Computed values

IrAgCu2 (P4/mmm, No. 123)
functional: GGA-PBEsol
lowest zone-centre optic mode frequency (negative when imaginary): 25.03 1/cm

alpha-lithia
functional: PBE0
calculated minimum vertical band gap: 7.835 eV

C15 ScAl2 (Fd-3m, No. 227)
functional: GGA-PBEsol
enthalpy of formation: -0.49 eV atom⁻¹
lab value: formation enthalpy -141.6 kJ/mol (reaction calorimetry)

beta-tin (I41/amd, No. 141), under 3 GPa
functional: r²SCAN
remark: without LO-TO splitting
maximum zone-center phonon frequency (no LO-TO splitting): 141 1/cm
lab value: Sn (β-Sn, I41/amd) at ambient pressure: highest zone-centre phonon 132.5 cm⁻¹ (Γ5 mode, neutron scattering)

NbRu3Al2 (P-3m1, No. 164)
functional: PET-OMAD-S (machine-learned potential)
VRH shear modulus G: 111.3 GPa
Young's modulus (Voigt–Reuss–Hill average): 285.4 GPa
C11: 369.8 GPa
C12: 140.1 GPa
C13: 143.7 GPa
C33: 367.0 GPa

TiWGe (R3m, No. 160)
functional: r2SCAN+rVV10
N(E) within ~0.2 eV of E_F: 0.847 states/eV per atom
Fermi velocity averaged over the Fermi surface: 3.279 10⁵ m/s

HfMoSi4 (P4/mmm, No. 123)
functional: GGA-PBE
N(E) within ~0.2 eV of E_F: 0.281 states/eV per atom

SrPb (Cmcm, No. 63)
functional: LAK
volume per atom: 38.8 Å³/atom
lab value: volume 35.66 Å³/atom (diffraction)